Calculated properties

Formula, Space group, System, Method, Remark, Result, observed
monoclinic Br5 Cl1 Rb6, No. 12, "(100) plane strained biaxially by +1%, remaining dimensions unchanged", LDA, -, computed Eg (direct) 3.807 eV, -
monoclinic Al1 Nb1 O4, No. 14, -, r²SCAN, doubtful, electron effective mass 1.14 m0, -
Ti3VO8, C222, -3% uniaxial strain along [100], PBEsol, -, net spin moment 0.08 Bohr magnetons per atom, -
hexagonal GdCu5, -, -, PBEsol, -, "crystal density 9.130 g/cm3; mean nearest-neighbour (NN) spacing 2.538 Å; unit-cell edge length a 4.982 Å; lattice parameter c 4.018 Å; ⟨dNN⟩ (Gd site, 18-fold coordination) 3.092 Å", "a = 5.036, c = 4.102 Å (diffraction)"
trigonal Mn2 O5 Sb2, No. 164, under 3 GPa, rev-vdW-DF2, -, unit-cell edge length a 3.326 Å; lattice parameter c 12.32 Å; crystal density 6.095 g/cm3; mean nearest-neighbour (NN) spacing 2.200 Å; minimum first-shell distance around Sb 2.179 Å; longest Sb bond length in the first coordination shell 2.179 Å, -
rhombohedral Co3 Li2 Ni1 O8, No. 160, under 3 GPa, MACE-MPA-0 (machine-learned potential), -, average volume per atom 9.3 Å³/atom, -
hexagonal Na1 Nb1 O2, No. 194, -, PBE, -, average volume per atom 11.1 Å³/atom, volume 11.01 Å³/atom (diffraction)
orthorhombic Ni, No. 63, -, PBEsol, -, net spin moment 0.63 Bohr magnetons per atom, "Ni (fcc, Fm-3m): saturation moment per atom 0.61 μB (298 K)"
cubic Ti, No. 225, -, LDA, -, average DOS within approximately ±0.2 eV of the Fermi level 1.586 states/eV per atom; mean magnitude of the group velocity on the Fermi surface 3.772 10⁵ m/s, -
trigonal Cd1 Ge1 N2, No. 156, biaxially strained by +1% in the (10-10) plane, PBEsol, -, lattice parameter c 5.833 Å; crystal density 6.511 g/cm3; mean nearest-neighbour (NN) spacing 1.925 Å; minimum first-shell distance around Cd 2.169 Å; longest Cd bond length in the first coordination shell 2.286 Å; strain perpendicular to the (10-10) plane -0.974 %, -
orthorhombic Nb1 Ta1, No. 65, "[010], [001] shear strain component = +0.75%", SevenNet-l3i5 (machine-learned potential), -, lowest zone-center optical phonon frequency (negative if imaginary) 99.77 cm⁻¹, -
orthorhombic Ba2 Fe1 Nb1 O6, No. 38, -, CHGNet 0.3.0 (machine-learned potential), -, average volume per atom 14.1 Å³/atom, -
rhombohedral Al2 B2 O7 Sr1, No. 155, in the BaAl2B2O7 lattice, PBEsol, -, computed band gap 4.45 eV, -
PtCd2Zn, P4/mmm, -, optB88-vdW, -, lowest zone-center optical phonon frequency (negative if imaginary) 70.71 cm⁻¹, -
tetragonal Cu1 O1, No. 131, -1% axial strain in the [110] direction, PBEsol, -, computed band gap 0.00 eV, -
Se1 Sn1, -, ultrathin sheet, PBEsol, without LO-TO splitting, highest optical phonon frequency at Γ 197 cm⁻¹, -
Mg2AsBr, R3m, at 2 GPa, HSE06@PBE, -, computed Eg (direct) 0.877 eV, -
orthorhombic O2 Si1, No. 33, biaxially strained by +3% in the (001) plane, PBE, -, strain energy 4.278 meV/atom; average in-plane stress (σxx + σyy)/2 (tensile > 0) 1.589 GPa, -
rhombohedral Co1 Fe1 Ni2, No. 166, -, EAM (force field), -, arithmetic mean of the Voigt and Reuss shear moduli 62.32 GPa; Hill-averaged Young's modulus 165.4 GPa; C11 283.1 GPa; C12 114.9 GPa; C13 83.05 GPa; C33 304.6 GPa, -
orthorhombic Ag2 Cu1 Sn1, No. 25, biaxially strained by -1% in the (001) plane, PBE, -, strain energy 1.380 meV/atom; average in-plane stress (σxx + σyy)/2 (tensile > 0) -1.111 GPa, -
Al1 As2 Br2 Nb1, -, "ultrathin sheet, biaxial in-plane strain ε = +1.6%", HSE06@PBE, doubtful, E_vac − E_VBM 5.74 eV, -
cubic Mg1 O4 Zn3, No. 215, -, PBEsol, -, computed Eg (direct) 1.278 eV, "Mg0.25Zn0.75O (alloy, wurtzite, P63mc): band gap 3.8 eV (film, 300 K, optical absorption)"
B1 YSe, -, -, r²SCAN, -, enthalpy of formation -2.02 eV/atom, -
orthorhombic Ge1 O4 Ti1, No. 65, in the GeSiO4 lattice, PBEsol, without LO-TO splitting, highest optical phonon frequency at Γ 988 cm⁻¹, -
tetragonal O2 Zr1, No. 137, "(001) plane strained biaxially by +3.6%, remaining dimensions unchanged", rigid-ion Morse (force field), doubtful; without LO-TO splitting, highest optical phonon frequency at Γ 702 cm⁻¹, "unstrained O2 Zr1 (tetragonal, P42/nmc): highest zone-centre phonon 648 cm⁻¹ (powder, Raman spectroscopy)"
orthorhombic Cr2 Hf1 N4 Zr1, No. 65, -, WC, -, average DOS within approximately ±0.2 eV of the Fermi level 0.358 states/eV per atom; electron spin polarization in an energy window around EF 20.09 %; largest local magnetic moment (spin contribution) 2.637 μB, -
rhombohedral C1 Ge4 Si3 Sn2, No. 160, biaxially strained by +1.5% in the (0001) plane, PET-OMAD-S (machine-learned potential), -, average volume per atom 21.9 Å³/atom, -
tetragonal Ge1 Si1 Ti2 V2, No. 99, in the Hf2V2GeSi lattice, r²SCAN, -, computed band gap 0.00 eV, -
trigonal Al5 As6 In1, No. 156, -, MACE-MPA-0+D3(BJ) (machine-learned potential), -, enthalpy of formation -0.37 eV/atom, -
monoclinic In1 N8 Sc1 Y6, No. 12, -, r²SCAN, -, average volume per atom 14.0 Å³/atom, -
rhombohedral Al2 As1 P1, No. 160, -, PBEsol, -, lowest zone-center optical phonon frequency (negative if imaginary) 85.29 cm⁻¹, -
simple cubic Bi, Pm-3m, -, LDA, -, average DOS within approximately ±0.2 eV of the Fermi level 0.521 states/eV per atom; mean magnitude of the group velocity on the Fermi surface 17.47 10⁵ m/s, -